Computed values

DFT (PBEsol) gives Mg3CdZn4O8 in Pm a lattice constant a of 5.660 Å, a lattice constant b of 3.265 Å, a lattice constant c of 10.87 Å, a density of 4.825 g/cm³, a mean distance to the nearest neighbour of 1.979 Å and a β of the conventional cell of 99.99 °. DFT (PBE) gives ZnAl in Cm ((001) biaxial strain, ε = -1%) a lattice constant a of 9.282 Å, a lattice constant b of 2.805 Å, a lattice constant c of 7.977 Å, a density of 4.862 g/cm³, a mean distance to the nearest neighbour of 2.787 Å and a shortest distance from Zn to its first shell of neighbours of 2.768 Å. DFT (PBEsol) gives TiNbSi4 in F222 (-1.5% uniaxial strain along [001]) a lattice constant a of 4.800 Å, a lattice constant b of 8.270 Å, a lattice constant c of 8.439 Å, a density of 5.018 g/cm³, a mean distance to the nearest neighbour of 2.508 Å and a shortest distance from Nb to its first shell of neighbours of 2.548 Å. DFT (PBE) predicts that ZrGe3O8 in C222 has a lattice constant a of 5.397 Å, a lattice constant b of 9.707 Å, a lattice constant c of 5.414 Å, a density of 5.118 g/cm³, a mean distance to the nearest neighbour of 1.931 Å and a shortest distance from Ge to its first shell of neighbours of 1.897 Å. DFT (PBE) gives NbW2CN2 in P3m1 a lattice constant a of 2.924 Å, a lattice constant c of 8.620 Å, a density of 13.03 g/cm³ and a mean distance to the nearest neighbour of 2.187 Å. DFT (PBEsol) gives Mg2TiSiO6 in R3 (ε_[0001] = -1.2%, uniaxial) a lattice constant a of 4.932 Å, a lattice constant c of 13.40 Å, a density of 3.892 g/cm³, a mean distance to the nearest neighbour of 1.855 Å, a shortest distance from Ti to its first shell of neighbours of 1.885 Å and a longest distance from Ti to its first shell of neighbours of 2.049 Å. Experiment gives TaTe4 (P4/mcc) a = 6.51, c = 6.81 Å (powder X-ray diffraction). DFT (r2SCAN) predicts that TaTe4 in P4/mcc has a lattice constant a of 6.625 Å, a lattice constant c of 6.923 Å, a density of 7.556 g/cm³ and a mean distance to the nearest neighbour of 2.892 Å. DFT (PBE) gives InGa2Al2Sb5 in Imm2 a lattice constant a of 4.460 Å, a lattice constant b of 22.27 Å, a lattice constant c of 6.304 Å, a density of 4.864 g/cm³ and a mean distance to the nearest neighbour of 2.708 Å.